ZrGe (zirconium monogermanide) (Fm-3m, No. 225) by MACE-MPA-0 (machine-learned potential) => cell volume per atom 20.4 Å³/atom
RbAu (rubidium auride) (Fm-3m, No. 225) by LC-ωPBE => cell volume per atom 44.6 Å³/atom [experiment: RbAu (Pm-3m): volume = 34.41 Å³/atom (293 K, diffraction)]
ordered Ga$_{0.25}$Al$_{0.75}$N (P3m1, No. 156), external pressure of 15 GPa by vdW-DF3-opt2 => cell volume per atom 10.1 Å³/atom
Mg2Sc2MoWO8 (C2/m) by DFT-PBEsol (remark: not the ground state) => cell volume per atom 11.4 Å³/atom
CaCd$_2$ZnSe$_4$ (R3m, No. 160), external pressure of 4 GPa by DFT-PBEsol => cell volume per atom 26.1 Å³/atom
Nb$_2$TiSiC$_4$ (P3m1, No. 156) by PET-OMat-S (machine-learned potential) => cell volume per atom 13.2 Å³/atom
SrPbO$_3$ (strontium metaplumbate) (C2/m, No. 12) by r2SCAN+rVV10 => cell volume per atom 16.3 Å³/atom [experiment: SrPbO3 (Pnma): volume = 14.54 Å³/atom (diffraction)]
GeO$_2$ (germanium oxide) (I4/m, No. 87) by DFT-PBEsol => cell volume per atom 11.5 Å³/atom [experiment: GeO2 (P42/mnm): volume = 9.26 Å³/atom (diffraction)]
GeSi$_2$ (P-3m1, No. 164), -3% equibiaxial strain in (0001) by DFT-PBEsol => cell volume per atom 19.9 Å³/atom
ordered Ga$_{0.8}$Al$_{0.2}$N (Imm2, No. 44) by PET-OMat-S (machine-learned potential) => cell volume per atom 11.5 Å³/atom
HfTaN (P4/nmm, No. 129) by PET-OMat-S (machine-learned potential) => cell volume per atom 14.2 Å³/atom
ZrAuCu4 (F-43m), -0.8% biaxial strain in the (111) plane by EAM (force field) => cell volume per atom 13.7 Å³/atom
ordered Cd$_{0.2}$Hg$_{0.4}$Zn$_{0.4}$S (R3m, No. 160) by HISS+SOC => cell volume per atom 22.8 Å³/atom
ordered In$_{0.75}$Al$_{0.25}$As (R3m, No. 160) by DFT-PBEsol => cell volume per atom 26.8 Å³/atom
Ta$_2$CuAl (I4/mmm, No. 139) by SOGGA => cell volume per atom 15.3 Å³/atom
In$_2$AlAs$_2$Sb (I-4m2, No. 119), external pressure of 1.5 GPa by DFT-PBEsol => cell volume per atom 27.5 Å³/atom
ZnO (zinc monoxide), +1.2% equibiaxial strain in (10-10) by DFT-r2SCAN => cell volume per atom 11.9 Å³/atom [experiment: unstrained ZnO (P63mc): volume = 11.90 Å³/atom (293 K, diffraction)]
Sr$_6$AsN (C2/m, No. 12), under uniaxial strain of -2% in the [100] direction by DFT-r2SCAN => cell volume per atom 39.9 Å³/atom
YScCTe (P-6m2, No. 187) by DFT-PBEsol => cell volume per atom 19.6 Å³/atom
InGa (P-6m2) by DFT-PBEsol => cell volume per atom 22.2 Å³/atom
CaY$_3$ (P4/mmm, No. 123) by OFR2 => cell volume per atom 34.0 Å³/atom
CaMn2P2 (P-3m1), -1.5% uniaxial strain along [0001] by DFT-r2SCAN => cell volume per atom 17.6 Å³/atom
BaMg$_3$La$_2$ (P4/mmm, No. 123) by DFT-HSE06 => cell volume per atom 34.7 Å³/atom
NiSi$_2$ (nickel disilicide) (Fm-3m, No. 225), -2.25% equibiaxial strain in (110) by r2SCAN+rVV10 => cell volume per atom 12.6 Å³/atom [experiment: unstrained NiSi2 (Fm-3m): volume = 13.17 Å³/atom (diffraction)]
In2Sc3N5 (C2/m) by DFT-r2SCAN => cell volume per atom 11.9 Å³/atom
SrPd$_2$P$_4$ (I4/mmm, No. 139) by DFT-r2SCAN => cell volume per atom 19.4 Å³/atom
Rb$_2$ZrCl$_4$Br$_2$ (I4/m, No. 87) by DFT-r2SCAN => cell volume per atom 31.8 Å³/atom
ScNi5 (Cmmm) by HISS (remark: doubtful) => cell volume per atom 12.7 Å³/atom [experiment: ScNi5 (P6/mmm): volume = 12.34 Å³/atom (diffraction)]
ordered Cd$_{0.25}$Hg$_{0.5}$Zn$_{0.25}$Te (I-4, No. 82) by vdW-DF-cx => cell volume per atom 33.1 Å³/atom
TaRh (P4/mmm, No. 123) by DFT-PBEsol => cell volume per atom 15.4 Å³/atom
NbIrCo$_2$ (P4/mmm, No. 123), -1.6% equibiaxial strain in (110) by DFT-r2SCAN => cell volume per atom 12.6 Å³/atom
GaSn$_2$ (C2/m, No. 12) by DFT (LDA) => cell volume per atom 23.4 Å³/atom